Calculated properties

1. CaTa2O4 (space group Pbcm, no. 57), temperature: 300: HSE06 hybrid DFT lattice thermal conductivity along c at 300 K by the Boltzmann equation in HSE06 47.91 W/(m K)
2. Mg2TiB6 (space group P6/mmm): r2SCAN meta-GGA shear modulus 155 GPa, Young's modulus 361 GPa
3. Ba4Zn3Ga5 (space group P-6m2, no. 187): r2SCAN meta-GGA formation energy -0.43 eV/atom
4. V6Si4O17 (space group P1, no. 1): r2SCAN+U volume 12.1 Å³/atom
5. Cu2TiTa3O11 (space group Cc, no. 9): r2SCAN+U volume 12.1 Å³/atom
6. TiWRe2 (space group Fm-3m, no. 225), (111) face: r2SCAN meta-GGA surface energy 3.66 J/m2
7. Rb2MgGeTe4 (space group C2/c, no. 15), (11-2) face: r2SCAN+rVV10 (remark: perhaps lowered by a distortion) surface energy 0.25 J/m2
8. half-Heusler ZrCoSb (space group F-43m): r2SCAN meta-GGA bulk modulus 146 GPa; vs measured: bulk modulus 135 GPa